Simulation summary

compound	space group	case	method	remark	calculated band gap [eV]	measured
Ba2PbTi3O9	P4/mmm, No. 123	-	LDA	-	1.7	-
NaCuBr2	R-3m	-	r2SCAN+rVV10	-	1.8	-
CdZnGa4O8	F-43m, No. 216	+3% uniaxial strain parallel to [001]	PBE+D3(BJ)	-	2.0	-
MgNb2O6	P-421m, No. 113	+1.5% uniaxial strain parallel to [110]	HSE06@PBE	-	4.4	unstrained MgNb2O6 (Pbcn): optical gap = 4.2 eV (single crystal, 15 K, optical absorption edge)
Rb2AgYCl6	Fm-3m, No. 225	-	r2SCAN	-	4.3	-
W4S2Se3Te3	P3m1, No. 156	-	rVV10	doubtful: the gap is so narrow that the bands may be crossed or inverted	0.0	-
Cu2H2OS	Pm, No. 6	-	PBEsol+U	-	0.4	-
4H-SnS2	P63mc, No. 186	(0001) biaxial strain, ε = -0.8%	LDA (VWN)	-	1.0	unstrained SnS2 (4-layer polytype, P63mc): band gap = 2.22 eV (optical absorption)
tetragonal HfO2	-	(001) biaxial strain, ε = -2%	PBE	-	4.6	unstrained HfO2 (P21/c): band gap = 5.9 eV
Ge2InGaTe5	R3m, No. 160	-	LDA	-	0.0	-
Na2LiAlH6	Fm-3m, No. 225	-1% uniaxial strain parallel to [110]	PBEsol	-	2.5	-
HfSiC2	P3m1, No. 156	P3m1 ordering, 38% unlike pairs	HSE06@PBE	-	1.4	-
Ba2ZrSnO6	P4/mmm, No. 123	(100) biaxial strain, ε = +3%	HSE06@PBE	-	3.3	unstrained BaZr0.5Sn0.5O3 (alloy, Pm-3m): band gap = 4.2 eV (UV-vis diffuse reflectance at room temperature)
Al3B5Sb8	Imm2	-	rev-vdW-DF2	-	0.0	-
InSb3Se6	R3m, No. 160	-	PBE+D3(BJ)	-	0.2	-
WMoS3Se	P3m1, No. 156	+2% biaxial strain in (0001), no Poisson relaxation	HSE06@PBE	-	1.0	-
Mo3Ga	Pm-3n	on the lattice of Cr3Ga	PBE	-	0.0	unstrained Mo3Ga (A15, Pm-3n): band gap = 0 eV (a metal, no gap)
BiPO4	Cmcm	+2.25% biaxial strain in the (010) plane	HSE06@PBE	-	5.2	unstrained BiPO4 (P21/c): band gap = 3.87 eV (powder, diffuse reflectance)
TiMoSe2Te2	Pm, No. 6	-	PBE+D3(BJ)	-	0.0	-
Ag11CuSn4	Pm, No. 6	(001) biaxial strain, ε = -1%	PBE	-	0.0	-
Zn2SeS	P-4m2, No. 115	(001) biaxial strain, ε = +2%	HSE06	-	2.5	-
rhombohedral BaTiO3	R3m, No. 160	(0001) biaxial strain, ε = -3%	LDA	-	2.3	unstrained BaTiO3 (P4mm): band gap = 3.4 eV
InPbSe2	P4/mmm, No. 123	cell parameters taken from InPbS2	revPBE+D3(BJ)	-	0.0	-
MnS	R-3m, No. 166	-	PBE	-	0.7	-